Task: estimate the optB88-vdW result for orthorhombic Pb3Si3Ge2 (Pmm2).
Answer: longitudinal speed of sound in a polycrystal 3.356 km/s, transverse speed of sound in a polycrystal 1.820 km/s and elastic Debye temperature 196.6 K

Task: estimate the HSE06 result for tetragonal Ba2Au2CoO2Se2 (I4/mmm) (remark: doubtful: it relaxed to a cell whose proportions differ from the given one's by over 8%).
Answer: calculated band gap 0.71 eV

Task: estimate the r²SCAN result for tetragonal ordered GaP0.6As0.4 (I-4m2) (remark: without LO-TO splitting).
Answer: top optical phonon 380 cm-1

Task: estimate the HSE03 result for tetragonal Ga2AlAs3 (I-4m2) (pressure: 1.5 GPa).
Answer: calculated smallest direct gap 1.738 eV

Q: What does HSE06 give for cubic ScCu4In (F-43m)?
A: The volume is 14.8 Å³/atom.

Q: What does BEEF-vdW give for Cd2SiGeP2Bi2 (C2)?
A: The energy of formation is 0.10 eV/atom.

Q: What does BEEF-vdW give for hexagonal NbAu2 (P6/mmm)?
A: The density of states within about 0.4 eV of the Fermi level is 0.410 states/eV per atom.

Q: What does SevenNet-l3i5 (machine-learned potential) give for Ru2RhNi (P2/m)?
A: The volume is 13.4 Å³/atom.

Q: What does PBEsol give for cubic CrIr3 (Pm-3m)?
A: The density of states within about 0.2 eV of the Fermi level is 0.707 states/eV per atom, the mean Fermi velocity is 5.822 10⁵ m/s, the spin polarisation near the Fermi level is 39.00 % and the largest spin moment on one atom is 1.584 μB.

Task: estimate the AM05 result for tetragonal YZnGa3 (I4mm).
Answer: calculated band gap 0.00 eV

Task: estimate the HSE06+D3(BJ) result for rhombohedral Sb4Se3 (R-3m) (uniaxially strained by +2% along [1-100]).
Answer: calculated band gap 0.00 eV

Task: estimate the PBEsol result for tetragonal CsCdBi (P4/nmm).
Answer: energy of formation -0.35 eV/atom

Q: What does HSE06+D3(BJ) give for monoclinic PbMnBr2I2 (C2/m)?
A: The calculated band gap is 3.20 eV.

Task: estimate the HSE06 result for tetragonal Mg2La2Pd (I4/mmm) (lattice fixed to that of Mg2Sc2Pd).
Answer: calculated band gap 0.00 eV

Task: estimate the MACE-MPA-0 (machine-learned potential) result for rhombohedral Hf2V3Cr (R-3m) (remark: doubtful: it relaxed to a cell whose proportions differ from the given one's by over 8%).
Answer: volume 15.9 Å³/atom

Q: What does LDA give for Sc2In3AlN6 (Cmmm) (remark: doubtful: it includes the strain energy of another functional's geometry)?
A: The energy of formation is -0.93 eV/atom.

Q: What does r²SCAN give for tetragonal ordered SrMg0.5Zn0.5 (P4/mmm)?
A: The lowest optical phonon at the zone centre (negative if imaginary) is 78.18 cm⁻¹.

Task: estimate the TM result for tetragonal LuFe2Si2 (I4/mmm).
Answer: volume 14.0 Å³/atom

Q: What does PBEsol give for K3NaMoWO8 (P3m1) (+1% uniaxial strain along [11-20]) (remark: doubtful: the cells may differ in a second way, such as a distortion that only some of them made, so their differences needn't come from the stated change)?
A: The energy relative to the unstrained cell is -0.066 meV/atom and the uniaxial stress, positive in tension is 0.082 GPa.

Task: estimate the WC result for trigonal NaLiZnS2 (P3m1).
Answer: energy of formation -1.09 eV/atom

Task: estimate the PBEsol result for trigonal TiSb2Rh9 (P-3m1) (remark: without LO-TO splitting).
Answer: top optical phonon 247 cm-1

Q: What does HSE12s+SOC give for ZrNiAgAl (P-3m1)?
A: The volume is 16.5 Å³/atom.

Q: What does r²SCAN give for CoGe (P6/mmm)?
A: The calculated band gap is 0.00 eV.
As measured, CoGe (P213) has a band gap of 0 eV (metallic, no gap).

Task: estimate the r²SCAN result for PdCu2 (C2/m) (at 2 GPa).
Answer: lowest optical phonon at the zone centre (negative if imaginary) 108.8 cm⁻¹

Task: estimate the PET-OMAD-S (machine-learned potential) result for perovskite KMgF3.
Answer: shear modulus (Hill average) 45.97 GPa, Young's modulus (Hill average) 113.7 GPa, elastic constant C11 137.5 GPa, elastic constant C12 39.28 GPa, elastic constant C44 44.00 GPa and highest zone-centre vibration of the computed cell 496.7 cm⁻¹
Experimentally, it has a shear modulus of 48.86 GPa (cubic perovskite, 298 K, Hill average of single-crystal elastic constants, ultrasonic pulse), a C11 of 138.5 GPa (298 K, ultrasonic pulse superposition), a C12 of 44.1 GPa (298 K, ultrasonic pulse superposition) and a C44 of 50 GPa (298 K, ultrasonic pulse superposition).

Q: What does PET-OMat-S (machine-learned potential) give for tetragonal NbWRu6Si4 (I4/mmm) (pressure: 2 GPa) (remark: without LO-TO splitting)?
A: The top optical phonon is 403 cm-1.

Task: estimate the LDA result for BaIrF6 (R-3m).
Answer: density of states within about 0.2 eV of the Fermi level 0.922 states/eV per atom, spin polarisation near the Fermi level -93.49 % and largest spin moment on one atom 0.630 μB

Q: What does PET-OMAD-S (machine-learned potential) give for trigonal BaCa2As2 (P-3m1) (remark: without LO-TO splitting)?
A: The top optical phonon is 205 cm-1.

Q: What does PBEsol give for trigonal SnSiC (P-3m1) (remark: without LO-TO splitting)?
A: The top optical phonon is 837 cm-1.

Q: What does PBEsol+DMFT give for monoclinic Ca2CoNi2 (C2/m) (remark: not the ground state)?
A: The largest lasting moment of a d shell in the paramagnet is 0.838 μB, the largest instantaneous moment of a d shell is 1.519 μB and the mass enhancement of the quasiparticles is 2.258.

Task: estimate the vdW-DF3-opt1 result for tetragonal Ti2Ru3AgAl2 (I-4m2).
Answer: energy of formation -0.58 eV/atom

Q: What does r²SCAN give for rhombohedral AgIrS2 (R-3m)?
A: The calculated band gap is 1.07 eV.